Computed values

GFN1-xTB (tight binding) gives GeSi3 (P3m1) a G_H of 41.50 GPa, a polycrystalline Young's modulus (Hill) of 106.3 GPa, a second-order elastic constant C11 of 144.2 GPa, a second-order elastic constant C12 of 54.45 GPa, a second-order elastic constant C13 of 42.04 GPa and a second-order elastic constant C33 of 162.6 GPa.

rigid-ion Morse (force field) gives MgSc2GeO6 (P21/c) a G_H of 91.46 GPa, a polycrystalline Young's modulus (Hill) of 230.7 GPa, a Poisson's ratio (Voigt–Reuss–Hill average) of 0.261, a longitudinal sound speed in the polycrystalline material of 7.926 km/s, a transverse wave speed c_T in a polycrystalline solid of 4.508 km/s and an elastic-constant Debye temperature T_D of 682.7 K.

PET-OMat-S (machine-learned potential) gives TiTa5C6 (P-3m1) a G_H of 180.2 GPa, a polycrystalline Young's modulus (Hill) of 451.4 GPa, a second-order elastic constant C11 of 536.5 GPa, a second-order elastic constant C12 of 176.5 GPa, a second-order elastic constant C13 of 204.1 GPa and a second-order elastic constant C33 of 494.4 GPa. When TiTa5C6 (alloy, Fm-3m) is measured, the Young's modulus is 544 GPa.

MACE-MPA-0 (machine-learned potential) gives CrZnSSe (Cm) (remark: not the ground state; doubtful) a G_H of 18.78 GPa, a polycrystalline Young's modulus (Hill) of 50.46 GPa, a largest normal-mode wavenumber at the simulation cell's Brillouin-zone center of 256.6 cm-1, a Poisson's ratio (Voigt–Reuss–Hill average) of 0.343, a longitudinal sound speed in the polycrystalline material of 4.328 km/s and a transverse wave speed c_T in a polycrystalline solid of 2.115 km/s.

PET-MAD-S 1.6 (machine-learned potential) gives LiMgC12 (P6/mmm) a G_H of 92.75 GPa, a polycrystalline Young's modulus (Hill) of 228.3 GPa, a second-order elastic constant C11 of 692.4 GPa, a second-order elastic constant C12 of 133.7 GPa, a second-order elastic constant C13 of -9.63 GPa and a second-order elastic constant C33 of 120.8 GPa.

MACE-MPA-0 (machine-learned potential) predicts that WSiC2 (P-4m2) has a G_H of 69.54 GPa, a polycrystalline Young's modulus (Hill) of 186.8 GPa, a second-order elastic constant C11 of 306.9 GPa, a second-order elastic constant C12 of 115.0 GPa, a second-order elastic constant C13 of 156.9 GPa and a second-order elastic constant C33 of 323.6 GPa.

PET-OMAD-S+D3(BJ) (machine-learned potential) gives GaAl6SbAs6 (Imm2) a G_H of 34.50 GPa, a polycrystalline Young's modulus (Hill) of 88.69 GPa, a Poisson's ratio (Voigt–Reuss–Hill average) of 0.285, a hardness (Vickers, empirical estimate) of 5.209 GPa, a longitudinal sound speed in the polycrystalline material of 5.268 km/s and a transverse wave speed c_T in a polycrystalline solid of 2.886 km/s.

PET-OMat-S (machine-learned potential) predicts that TaNbN2 (P-6m2) has a G_H of 177.0 GPa, a polycrystalline Young's modulus (Hill) of 452.2 GPa, a second-order elastic constant C11 of 564.5 GPa, a second-order elastic constant C12 of 239.9 GPa, a second-order elastic constant C13 of 206.1 GPa and a second-order elastic constant C33 of 609.2 GPa.